Calculations on HfIn3N4 (Pm-3m) ((110) plane strained biaxially by +0.8%) with GFN1-xTB (tight binding) (remark: without LO-TO splitting) yield a highest zone-center phonon frequency of 311 cm⁻¹.
With r2SCAN meta-GGA, we obtain for Cu2P (Fm-3m) (remark: without LO-TO splitting) a highest zone-center phonon frequency of 278 cm⁻¹.
With DFT-LDA, we obtain for elemental iodine (I) (P2/c) (remark: without LO-TO splitting) a highest zone-center phonon frequency of 153 cm⁻¹. Experimentally, I (Cmce) has a highest zone-centre phonon of 189.3 cm⁻¹ (Raman spectroscopy).
With PET-OMAD-S (machine-learned potential), we obtain for AuPdZn (I4mm) (remark: without LO-TO splitting) a highest zone-center phonon frequency of 201 cm⁻¹.
Calculations on rock-salt tin monotelluride (-1.5% uniaxial strain parallel to [001]) with vdW-DF3-opt1 (remark: without LO-TO splitting) yield a highest zone-center phonon frequency of 35 cm⁻¹. Measurements on unstrained SnTe (rock salt, Fm-3m) find a zone-centre TO phonon of 3.2 meV (4 K).
Calculations on Cr5Pb (Cmmm) with DFT (PBEsol) (remark: doubtful; without LO-TO splitting) yield a highest zone-center phonon frequency of 334 cm⁻¹.
With PET-MAD-S 1.6 (machine-learned potential), we obtain for ordered Hf0.5Ti0.5Au (P4mm) ((001) plane strained biaxially by -0.75%) (remark: without LO-TO splitting) a highest zone-center phonon frequency of 243 cm⁻¹.
Calculations on AsB4N2P (P3m1) (at 6 GPa) with GFN1-xTB (tight binding) (remark: without LO-TO splitting) yield a highest zone-center phonon frequency of 998 cm⁻¹.